Relaxed structures from a DFT study of Ce on Al's site in LaAlO3 (R-3c)

They can include metastable forms and reference structures, such as a clean host or a free molecule. Learned potentials proposed many of the starting structures, and made any amorphous part.

A periodic cell (Al15CeLa16O48, charge +1), relaxed in r2SCAN with forces of up to 0.15 eV/Å left:
80
Lattice="-5.3688 3.0997 8.7405 -5.3688 -3.0997 -8.7405 0 -6.1993 8.7405" pbc="T T T"
La -5.37 -3.096 -5.369
Al -2.685 -1.55 -4.369
O -5.263 -4.639 -3.281
O -6.753 -2.412 -3.278
O -4.079 -2.235 -3.268
Al -5.369 -3.099 -2.193
La -5.352 -6.061 -1.115
O -6.664 -3.961 -1.112
O -3.985 -3.791 -1.102
La -7.942 -1.638 -1.11
O -5.466 -1.558 -1.098
La -2.814 -1.596 -1.114
Al -2.685 -4.649 0.001
Al -5.369 0 0.001
Ce -0.001 0.001 0.002
O -6.757 -5.595 1.029
O -2.5 -3.043 1.019
O -6.831 -0.646 1.038
La -5.371 -3.103 1.122
O -5.002 -7.579 1.198
O -4.066 -5.186 1.17
O -7.831 -3.171 1.154
O -9.433 -1.167 1.204
O -4.198 -0.925 1.158
O -1.656 -0.527 1.225
Al -5.355 -6.136 2.229
Al -8.007 -1.594 2.23
Al -2.744 -1.567 2.23
O -6.656 -7.163 3.207
O -1.215 -2.184 3.217
O -8.247 0.034 3.223
La -8.063 -4.652 3.288
La -2.674 -4.656 3.29
O -5.603 -4.638 3.292
O -3.932 -2.537 3.276
O -6.585 -2.139 3.288
La -5.367 0.011 3.291
O -3.965 -6.766 3.388
O -9.248 -2.495 3.381
O -2.91 -0.056 3.398
Al -5.37 -3.1 4.371
Al -0.001 -3.1 4.371
Al -2.686 1.549 4.371
O -7.83 -6.144 5.344
O -1.492 -3.704 5.362
O -6.774 0.566 5.353
La -5.371 -6.212 5.454
O -2.493 -6.233 5.519
O -4.153 -4.06 5.454
O -9.523 -4.016 5.525
O -6.808 -3.662 5.465
O -5.137 -1.563 5.45
La -8.065 -1.543 5.452
La -2.68 -1.547 5.453
O -4.084 0.965 5.535
Al -7.994 -4.632 6.513
Al -2.733 -4.606 6.512
Al -5.384 -0.064 6.513
O -9.081 -5.674 7.517
O -1.307 -5.032 7.539
O -5.737 1.378 7.545
O -6.541 -5.276 7.584
La -5.371 -3.1 7.62
O -2.909 -3.028 7.588
O -6.673 -1.013 7.573
O -3.906 -5.554 7.705
O -8.238 -3.156 7.723
O -3.983 -0.606 7.714
Al -2.685 -1.55 8.742
O -5.272 -4.642 9.841
O -6.754 -2.408 9.844
La -7.924 -4.603 9.855
La -2.797 -4.564 9.852
O -4.076 -2.24 9.853
La -5.386 -0.139 9.859
Al -5.371 -3.101 10.935
O -6.661 -3.964 12.01
O -3.986 -3.787 12.021
O -5.477 -1.562 12.024
La -5.371 -3.104 14.113

A periodic cell (Al15CeLa16O48, charge -1), relaxed in r2SCAN with forces of up to 0.18 eV/Å left:
80
Lattice="-5.3688 3.0997 8.7405 -5.3688 -3.0997 -8.7405 0 -6.1993 8.7405" pbc="T T T"
La -5.354 -3.085 -5.454
Al -5.367 -6.189 -4.368
O -5.231 -4.607 -3.336
O -6.72 -2.375 -3.304
O -4.038 -2.199 -3.221
Al -5.357 -3.107 -2.212
O -6.697 -3.992 -1.185
La -5.405 -6.125 -1.108
O -4.012 -3.827 -1.098
La -7.943 -1.671 -1.1
O -5.485 -1.612 -1.051
La -2.775 -1.559 -1.14
O -6.734 -5.518 1.028
O -2.479 -3.016 0.962
O -5.009 -7.525 1.087
O -7.84 -3.118 1.068
La -5.348 -3.101 1.095
O -4.07 -0.829 1.072
O -6.728 -0.639 1.115
O -4.029 -5.147 1.221
O -9.354 -1.003 1.179
O -1.476 -0.508 1.409
Al -5.355 -6.144 2.201
Al -8.003 -1.583 2.21
Al -2.719 -1.551 2.212
O -6.693 -7.192 3.129
O -4.004 -2.527 3.149
O -4.004 -6.848 3.346
La -8.059 -4.658 3.265
O -5.601 -4.683 3.335
La -2.679 -4.648 3.261
O -9.326 -2.497 3.266
O -1.32 -2.268 3.299
O -6.645 -2.215 3.287
O -8.194 -0.014 3.308
La -5.386 0.03 3.289
O -2.965 -0.075 3.45
Al -5.37 -3.081 4.343
O -7.762 -6.094 5.251
O -5.133 -1.482 5.345
La -5.353 -6.205 5.434
O -2.525 -6.146 5.395
O -4.084 -3.942 5.379
La -8.073 -1.547 5.437
O -6.734 0.696 5.423
O -9.417 -3.937 5.463
O -1.384 -3.722 5.504
O -6.733 -3.634 5.527
La -2.677 -1.541 5.453
O -4.046 1.008 5.636
Al -7.959 -4.63 6.496
Al -2.792 -4.593 6.484
Al -5.386 -0.073 6.534
O -8.983 -5.775 7.403
O -6.739 -1.14 7.441
O -4.069 -5.564 7.518
O -6.574 -5.295 7.609
La -5.376 -3.107 7.638
O -2.936 -3.059 7.621
O -1.633 -5.188 7.665
O -4 -0.714 7.682
O -8.286 -3.218 7.77
O -5.761 1.101 7.835
Al -5.362 -6.19 8.713
Al -8.055 -1.564 8.717
Al -2.696 -1.564 8.731
La -7.963 -4.641 9.819
O -5.236 -4.61 9.793
La -2.749 -4.611 9.842
O -6.726 -2.38 9.813
O -4.043 -2.214 9.915
La -5.36 -0.063 9.88
Al -5.374 -3.098 10.929
O -6.697 -3.987 11.938
O -4.028 -3.812 12.052
O -5.521 -1.58 12.059
Al -8.045 -4.632 13.101
Al -2.69 -4.641 13.115
La -5.357 -3.018 14.148
Ce -5.376 -3.079 17.275

A periodic cell (Al15CeLa16O48, charge -1, atomic moments summing to 1.5 μB), relaxed in r2SCAN with forces of up to 0.24 eV/Å left:
80
Lattice="-5.3688 3.0997 8.7405 -5.3688 -3.0997 -8.7405 0 -6.1993 8.7405" pbc="T T T"
La -5.379 -3.079 -5.383
Al -2.685 -1.55 -4.369
O -4.15 -2.275 -3.373
O -5.388 -4.651 -3.266
O -6.816 -2.396 -3.177
Al -5.368 -3.1 -2.183
O -3.917 -3.808 -1.196
La -5.37 -6.115 -1.1
La -8.001 -1.593 -1.128
O -5.35 -1.553 -1.098
La -2.74 -1.599 -1.143
O -6.588 -3.921 -0.992
Al -2.685 -4.65 0.001
Al -5.369 -0.001 0.001
Ce 0 -0.001 0.002
O -6.923 -0.676 0.921
O -1.838 -0.713 0.945
O -4.142 -5.339 0.988
O -8.057 -3.125 1.106
La -5.381 -3.107 1.099
O -2.726 -3.13 1.113
O -6.85 -5.452 1.21
O -5.412 -7.577 1.269
O -4.327 -0.901 1.289
O -9.548 -1.061 1.492
Al -5.374 -6.114 2.247
Al -8.02 -1.59 2.242
Al -2.753 -1.569 2.212
O -6.533 -2.228 3.146
O -1.142 -2.203 3.102
O -3.889 -6.866 3.216
La -8.05 -4.661 3.282
O -5.346 -4.609 3.278
La -2.698 -4.636 3.261
O -8.028 0.015 3.277
La -5.385 -0.002 3.288
O -2.658 0.017 3.275
O -6.604 -6.978 3.445
O -3.863 -2.403 3.441
O -9.163 -2.485 3.532
Al -5.369 -3.1 4.371
Al -0.001 -3.1 4.371
Al -2.685 1.549 4.371
O -1.575 -3.715 5.212
O -6.877 -3.797 5.301
O -4.135 0.778 5.298
O -8.08 -6.217 5.467
La -5.35 -6.198 5.457
O -2.71 -6.214 5.464
La -8.042 -1.563 5.482
O -5.394 -1.592 5.465
La -2.692 -1.538 5.459
O -6.851 0.664 5.525
O -9.597 -3.997 5.64
O -4.206 -3.972 5.597
Al -7.986 -4.631 6.53
Al -2.719 -4.61 6.501
Al -5.366 -0.086 6.495
O -1.191 -5.139 7.252
O -6.413 -5.299 7.454
O -3.89 -0.748 7.534
O -5.329 1.378 7.471
O -8.013 -3.069 7.628
La -5.359 -3.093 7.643
O -2.682 -3.075 7.636
O -8.903 -5.487 7.795
O -3.816 -5.523 7.822
O -6.597 -0.859 7.756
Al -2.685 -1.55 8.742
O -4.152 -2.28 9.734
O -5.39 -4.648 9.84
La -5.368 -0.084 9.844
La -8 -4.599 9.88
La -2.738 -4.607 9.87
O -6.822 -2.391 9.939
Al -5.37 -3.1 10.926
O -3.923 -3.804 11.919
O -5.352 -1.549 12.009
O -6.59 -3.925 12.114
La -5.361 -3.124 14.126

A periodic cell (Al15CeLa16O48, charge -3), relaxed in r2SCAN with forces of up to 0.15 eV/Å left:
80
Lattice="-5.3688 3.0997 8.7405 -5.3688 -3.0997 -8.7405 0 -6.1993 8.7405" pbc="T T T"
La -5.369 -3.092 -5.575
O -5.259 -4.641 -3.308
O -6.743 -2.411 -3.315
O -4.071 -2.244 -3.296
Al -5.367 -3.101 -2.224
La -2.735 -1.547 -1.153
La -5.357 -6.153 -1.15
O -6.669 -3.961 -1.146
O -3.987 -3.781 -1.117
La -8.011 -1.593 -1.148
O -5.472 -1.553 -1.13
O -6.765 -5.56 1.007
O -2.524 -3.075 1.007
O -6.798 -0.647 1.019
O -4.061 -5.233 1.144
O -7.865 -3.149 1.123
La -5.369 -3.103 1.059
O -4.157 -0.898 1.122
O -5.11 -7.664 1.199
O -9.452 -1.04 1.203
O -1.529 -0.582 1.22
Al -5.368 -6.158 2.18
Al -8.017 -1.57 2.181
Al -2.716 -1.568 2.178
O -6.679 -7.09 3.244
O -5.583 -4.637 3.248
O -3.942 -2.517 3.229
O -6.596 -2.15 3.248
O -3.97 -6.806 3.333
La -8.085 -4.677 3.297
La -2.643 -4.665 3.3
O -9.281 -2.473 3.323
O -1.264 -2.238 3.257
O -8.176 0.023 3.252
La -5.368 0.046 3.297
O -2.864 -0.039 3.337
Al -5.369 -3.098 4.331
Al -2.682 -7.737 4.375
Al -10.726 -3.109 4.377
Al -2.695 1.543 4.377
O -7.895 -6.181 5.425
La -5.343 -6.22 5.445
O -4.135 -4.031 5.4
O -6.789 -3.687 5.414
O -1.427 -3.748 5.441
La -8.085 -1.562 5.437
O -5.162 -1.566 5.402
La -2.675 -1.522 5.443
O -6.766 0.632 5.423
O -2.612 -6.181 5.481
O -9.413 -3.946 5.482
O -4.065 0.824 5.494
Al -7.947 -4.612 6.537
Al -2.77 -4.577 6.534
Al -5.391 -0.112 6.535
O -6.396 -5.232 7.475
O -3.006 -2.926 7.483
O -6.716 -1.156 7.456
O -3.944 -5.543 7.675
O -8.222 -3.122 7.692
La -5.368 -3.098 7.653
O -3.979 -0.639 7.697
O -8.725 -5.523 7.852
O -1.605 -4.823 7.858
O -5.797 1.009 7.859
Al -5.36 -6.186 8.713
Al -8.05 -1.561 8.712
Al -2.697 -1.546 8.714
O -5.285 -4.647 9.846
O -6.751 -2.395 9.846
La -8.021 -4.616 9.865
La -2.733 -4.627 9.87
O -4.06 -2.247 9.862
La -5.359 -0.053 9.872
Al -5.37 -3.1 10.939
O -6.678 -3.95 12.007
O -3.991 -3.813 12.021
O -5.458 -1.552 12.02
La -5.363 -3.102 14.262
Ce -5.368 -3.106 17.005

A periodic cell (Al15CeLa16O48, charge -3, atomic moments summing to 1.6 μB), relaxed in r2SCAN with forces of up to 0.15 eV/Å left:
80
Lattice="-5.3688 3.0997 8.7405 -5.3688 -3.0997 -8.7405 0 -6.1993 8.7405" pbc="T T T"
La -5.37 -3.099 -5.579
Al -2.681 -1.546 -4.359
O -5.275 -4.647 -3.299
O -6.759 -2.416 -3.303
O -4.089 -2.251 -3.319
Al -5.37 -3.097 -2.226
La -5.362 -6.114 -1.113
O -6.664 -3.941 -1.122
O -3.977 -3.782 -1.133
La -8.021 -1.59 -1.14
La -2.754 -1.558 -1.117
O -5.453 -1.544 -1.14
O -6.785 -5.556 1.025
O -2.543 -3.089 1.023
O -6.815 -0.652 0.999
O -4.081 -5.237 1.12
O -7.887 -3.153 1.134
La -5.38 -3.096 1.069
O -4.184 -0.914 1.143
O -5.118 -7.665 1.211
O -9.482 -1.051 1.239
O -1.562 -0.601 1.163
Al -5.364 -6.159 2.185
Al -8.024 -1.571 2.187
Al -2.713 -1.569 2.178
O -5.565 -4.63 3.238
O -1.236 -2.231 3.23
O -6.576 -2.147 3.227
O -8.168 0.025 3.248
O -6.659 -7.084 3.262
O -3.943 -6.791 3.33
La -8.077 -4.673 3.29
La -2.635 -4.666 3.31
O -3.917 -2.509 3.263
La -5.365 0.033 3.289
O -2.835 -0.03 3.317
O -9.252 -2.478 3.364
Al -5.367 -3.103 4.334
Al -10.723 -3.112 4.382
Al -2.69 1.544 4.37
O -7.913 -6.184 5.421
La -5.348 -6.226 5.442
O -4.152 -4.051 5.416
O -6.813 -3.691 5.386
O -1.447 -3.749 5.412
O -5.178 -1.58 5.416
La -2.681 -1.519 5.438
O -6.78 0.615 5.425
O -2.606 -6.199 5.512
O -9.446 -3.974 5.511
La -8.085 -1.561 5.452
O -4.088 0.816 5.453
Al -7.949 -4.614 6.533
Al -2.765 -4.574 6.54
Al -5.394 -0.113 6.53
O -6.371 -5.229 7.45
O -3.003 -2.907 7.468
O -6.699 -1.142 7.496
La -5.366 -3.098 7.643
O -3.918 -5.534 7.716
O -8.2 -3.118 7.685
O -3.975 -0.623 7.685
O -1.574 -4.777 7.844
O -5.795 1.044 7.817
O -8.693 -5.52 7.868
Al -5.363 -6.185 8.712
Al -8.052 -1.567 8.718
Al -2.709 -1.541 8.714
O -5.3 -4.652 9.849
O -4.079 -2.251 9.837
La -5.371 -0.043 9.849
La -8.02 -4.619 9.874
La -2.722 -4.641 9.854
O -6.768 -2.401 9.87
Al -5.365 -3.102 10.933
O -6.649 -3.957 12.038
O -3.967 -3.807 11.996
O -5.433 -1.555 12.021
La -5.367 -3.124 14.202
Ce -5.344 -3.087 17.003

A periodic cell (Al15CeLa16O48, charge -2, atomic moments summing to 0.8 μB), relaxed in r2SCAN with forces of up to 0.16 eV/Å left:
80
Lattice="-5.3688 3.0997 8.7405 -5.3688 -3.0997 -8.7405 0 -6.1993 8.7405" pbc="T T T"
La -5.368 -3.089 -5.559
O -5.244 -4.64 -3.311
O -6.734 -2.412 -3.324
O -4.057 -2.231 -3.267
Al -5.367 -3.107 -2.229
O -6.686 -3.964 -1.164
La -5.369 -6.15 -1.143
O -4.003 -3.792 -1.101
La -7.97 -1.624 -1.117
O -5.483 -1.572 -1.111
La -2.776 -1.578 -1.131
O -6.752 -5.567 0.993
O -2.509 -3.074 1.002
O -6.779 -0.643 1.043
O -7.835 -3.15 1.121
La -5.359 -3.114 1.082
O -4.137 -0.902 1.101
O -5.065 -7.67 1.2
O -4.048 -5.226 1.169
O -9.433 -1.046 1.154
O -1.513 -0.562 1.247
Al -5.363 -6.168 2.183
Al -8.025 -1.567 2.177
Al -2.715 -1.558 2.182
O -6.689 -7.116 3.212
O -5.605 -4.642 3.25
O -3.958 -2.522 3.202
O -8.209 0.029 3.244
La -8.081 -4.665 3.292
La -2.654 -4.663 3.284
O -9.301 -2.469 3.298
O -1.28 -2.228 3.27
O -6.618 -2.146 3.268
La -5.38 0.047 3.3
O -3.983 -6.791 3.372
O -2.912 -0.036 3.359
Al -5.366 -3.093 4.333
Al -2.677 -7.733 4.377
Al -10.731 -3.103 4.369
Al -2.693 1.551 4.383
O -7.851 -6.163 5.396
La -5.352 -6.211 5.447
O -4.115 -4.043 5.372
O -6.77 -3.671 5.441
La -8.077 -1.563 5.429
O -5.127 -1.547 5.395
La -2.678 -1.53 5.436
O -6.754 0.622 5.397
O -2.541 -6.19 5.501
O -9.403 -3.955 5.458
O -1.413 -3.744 5.453
O -4.058 0.893 5.558
Al -7.942 -4.615 6.528
Al -2.771 -4.583 6.528
Al -5.395 -0.099 6.537
O -6.731 -1.159 7.442
O -6.418 -5.231 7.514
O -3.011 -2.931 7.486
O -3.963 -5.566 7.639
La -5.368 -3.097 7.633
O -8.247 -3.152 7.713
O -3.998 -0.625 7.727
O -8.758 -5.599 7.769
O -5.841 1.041 7.84
O -1.617 -4.857 7.856
Al -5.355 -6.186 8.718
Al -8.051 -1.573 8.713
Al -2.7 -1.551 8.717
La -8.006 -4.635 9.837
O -6.735 -2.401 9.821
O -5.259 -4.644 9.851
La -2.741 -4.62 9.873
O -4.051 -2.243 9.879
La -5.36 -0.044 9.863
Al -5.374 -3.095 10.94
O -6.687 -3.948 11.997
O -5.489 -1.551 12.024
O -4.007 -3.786 12.058
La -5.349 -3.064 14.215
Ce -5.379 -3.091 17.043

A periodic cell (Al15CeLa16O48, charge -2, atomic moments summing to 2.3 μB), relaxed in r2SCAN with forces of up to 0.11 eV/Å left:
80
Lattice="-5.3688 3.0997 8.7405 -5.3688 -3.0997 -8.7405 0 -6.1993 8.7405" pbc="T T T"
La -5.368 -3.093 -5.557
O -5.248 -4.641 -3.307
O -6.742 -2.414 -3.318
O -4.065 -2.233 -3.279
Al -5.368 -3.101 -2.226
La -5.367 -6.12 -1.122
O -6.677 -3.956 -1.148
O -3.999 -3.787 -1.104
La -7.984 -1.61 -1.114
O -5.474 -1.562 -1.117
La -2.77 -1.572 -1.127
O -6.762 -5.563 1.002
O -2.511 -3.073 1.003
O -6.791 -0.64 1.031
O -7.843 -3.149 1.126
La -5.366 -3.105 1.081
O -4.155 -0.909 1.116
O -5.072 -7.654 1.192
O -4.059 -5.215 1.163
O -9.452 -1.061 1.192
O -1.536 -0.561 1.231
Al -5.363 -6.165 2.186
Al -8.026 -1.571 2.185
Al -2.713 -1.562 2.184
O -6.682 -7.119 3.216
O -3.945 -2.53 3.215
O -8.207 0.024 3.246
La -8.081 -4.671 3.288
La -2.649 -4.667 3.29
O -5.603 -4.644 3.254
O -9.279 -2.491 3.327
O -1.262 -2.228 3.255
O -6.602 -2.144 3.256
La -5.375 0.039 3.285
O -3.972 -6.79 3.361
O -2.902 -0.043 3.357
Al -5.368 -3.098 4.335
Al -2.681 -7.74 4.374
Al -10.73 -3.109 4.378
Al -2.692 1.546 4.377
O -7.861 -6.165 5.394
La -5.349 -6.221 5.449
O -4.13 -4.05 5.388
O -6.792 -3.667 5.426
O -1.433 -3.736 5.434
La -8.085 -1.556 5.436
O -5.131 -1.556 5.396
La -2.672 -1.524 5.439
O -6.758 0.615 5.391
O -2.554 -6.19 5.498
O -9.436 -3.98 5.491
O -4.07 0.881 5.53
Al -7.946 -4.614 6.529
Al -2.764 -4.577 6.531
Al -5.394 -0.107 6.53
O -6.723 -1.16 7.449
O -6.398 -5.227 7.491
O -3.014 -2.921 7.483
La -5.368 -3.096 7.637
O -3.936 -5.556 7.668
O -8.241 -3.139 7.71
O -3.991 -0.621 7.717
O -8.741 -5.576 7.791
O -1.574 -4.807 7.833
O -5.837 1.043 7.815
Al -5.355 -6.182 8.715
Al -8.05 -1.568 8.715
Al -2.704 -1.544 8.717
La -8.011 -4.628 9.839
O -5.264 -4.644 9.846
O -6.745 -2.401 9.835
La -2.733 -4.623 9.856
O -4.057 -2.239 9.873
La -5.367 -0.048 9.855
Al -5.371 -3.1 10.934
O -6.671 -3.959 12.008
O -3.997 -3.794 12.041
O -5.479 -1.562 12.033
La -5.364 -3.103 14.193
Ce -5.365 -3.104 17.054

A periodic cell (Al15CeLa16O48, atomic moments summing to 0.9 μB), relaxed in r2SCAN:
80
Lattice="-5.3688 3.0997 8.7405 -5.3688 -3.0997 -8.7405 0 -6.1993 8.7405" pbc="T T T"
La -5.373 -3.1 -5.416
Al -2.687 -1.554 -4.371
O -5.264 -4.64 -3.286
O -6.759 -2.416 -3.275
O -4.084 -2.234 -3.27
Al -5.37 -3.103 -2.196
La -5.354 -6.09 -1.102
O -6.66 -3.972 -1.112
O -3.98 -3.792 -1.109
La -7.965 -1.63 -1.099
O -5.473 -1.564 -1.097
La -2.792 -1.591 -1.101
Al -2.687 -4.654 -0.001
Al -5.371 -0.005 -0.001
Ce -0.003 -0.004 0
O -6.767 -5.601 1.03
O -2.497 -3.049 1.013
O -6.842 -0.639 1.031
La -5.371 -3.103 1.115
O -4.97 -7.542 1.214
O -4.069 -5.159 1.177
O -7.813 -3.186 1.159
O -9.431 -1.217 1.238
O -4.228 -0.941 1.172
O -1.714 -0.515 1.241
Al -5.354 -6.133 2.232
Al -8.006 -1.602 2.234
Al -2.752 -1.572 2.233
O -6.657 -7.178 3.204
O -1.202 -2.185 3.204
O -8.254 0.034 3.222
La -8.073 -4.666 3.285
La -2.666 -4.662 3.286
O -5.619 -4.642 3.295
O -3.922 -2.559 3.278
O -6.575 -2.131 3.282
La -5.372 0.02 3.284
O -3.963 -6.747 3.407
O -9.226 -2.517 3.408
O -2.93 -0.072 3.424
Al -5.371 -3.103 4.37
Al -0.002 -3.104 4.369
Al -2.687 1.546 4.37
O -7.812 -6.136 5.315
O -1.517 -3.689 5.331
O -6.78 0.541 5.333
O -5.124 -1.564 5.444
La -5.371 -6.226 5.457
O -2.489 -6.241 5.517
O -4.168 -4.078 5.457
O -9.54 -4.022 5.535
O -6.821 -3.649 5.46
La -8.076 -1.546 5.454
La -2.674 -1.541 5.456
O -4.086 0.972 5.536
Al -7.991 -4.636 6.506
Al -2.736 -4.605 6.505
Al -5.389 -0.073 6.508
O -9.029 -5.692 7.497
O -1.31 -4.99 7.499
O -5.772 1.336 7.527
O -6.515 -5.267 7.568
La -5.371 -3.105 7.623
O -2.927 -3.022 7.581
O -6.674 -1.049 7.562
O -3.9 -5.569 7.71
O -8.246 -3.159 7.726
O -3.975 -0.606 7.71
Al -2.687 -1.554 8.74
La -7.948 -4.618 9.841
O -5.269 -4.643 9.836
La -2.778 -4.58 9.84
O -6.762 -2.417 9.847
La -5.388 -0.118 9.839
O -4.083 -2.237 9.851
Al -5.373 -3.105 10.935
O -6.66 -3.974 12.009
O -3.984 -3.792 12.014
O -5.48 -1.567 12.024
La -5.37 -3.107 14.154

A periodic cell (Al15CeLa16O48, charge -1, atomic moments summing to 1.5 μB), relaxed in r2SCAN with forces of up to 0.14 eV/Å left:
80
Lattice="-5.3688 3.0997 8.7405 -5.3688 -3.0997 -8.7405 0 -6.1993 8.7405" pbc="T T T"
La -5.369 -3.094 -5.536
O -5.248 -4.644 -3.3
O -6.756 -2.421 -3.304
O -4.074 -2.226 -3.284
Al -5.367 -3.101 -2.23
La -5.36 -6.087 -1.128
O -6.661 -3.962 -1.135
O -3.99 -3.783 -1.112
La -7.953 -1.624 -1.122
O -5.474 -1.563 -1.116
La -2.798 -1.591 -1.125
O -6.767 -5.578 1.002
O -2.508 -3.068 1.002
O -6.808 -0.64 1.018
O -4.07 -5.215 1.146
O -7.843 -3.151 1.126
La -5.366 -3.102 1.096
O -4.164 -0.916 1.123
O -5.061 -7.661 1.195
O -9.468 -1.076 1.192
O -1.548 -0.549 1.222
Al -5.36 -6.166 2.186
Al -8.029 -1.573 2.185
Al -2.715 -1.558 2.187
O -6.671 -7.126 3.221
O -5.6 -4.641 3.248
O -3.935 -2.53 3.228
O -1.246 -2.216 3.241
O -8.213 0.028 3.235
La -8.072 -4.668 3.283
La -2.656 -4.658 3.283
O -9.267 -2.497 3.341
O -6.595 -2.139 3.25
La -5.375 0.029 3.281
O -3.956 -6.776 3.36
O -2.906 -0.04 3.361
Al -5.367 -3.099 4.337
Al -2.679 -7.742 4.375
Al -10.732 -3.108 4.375
Al -2.692 1.549 4.377
O -7.857 -6.163 5.39
La -5.356 -6.215 5.439
O -4.14 -4.063 5.396
O -6.805 -3.665 5.418
O -1.449 -3.728 5.416
La -8.074 -1.555 5.434
O -5.13 -1.557 5.402
La -2.677 -1.535 5.434
O -6.769 0.597 5.39
O -2.521 -6.205 5.521
O -9.469 -4.003 5.515
O -4.088 0.919 5.539
Al -7.949 -4.618 6.525
Al -2.763 -4.578 6.526
Al -5.393 -0.105 6.525
O -6.408 -5.23 7.498
O -3.008 -2.93 7.494
O -6.706 -1.145 7.478
La -5.367 -3.098 7.63
O -3.919 -5.563 7.683
O -8.246 -3.143 7.707
O -3.978 -0.602 7.71
O -8.771 -5.598 7.766
O -1.532 -4.813 7.794
O -5.832 1.088 7.777
Al -5.356 -6.183 8.719
Al -8.048 -1.569 8.718
Al -2.704 -1.545 8.719
La -7.995 -4.625 9.845
O -5.266 -4.646 9.849
O -6.755 -2.408 9.845
La -2.744 -4.613 9.854
O -4.068 -2.235 9.864
La -5.372 -0.065 9.852
Al -5.37 -3.1 10.934
O -6.656 -3.96 12.026
O -3.993 -3.783 12.042
O -5.481 -1.566 12.038
La -5.363 -3.097 14.163
Ce -5.372 -3.1 17.095
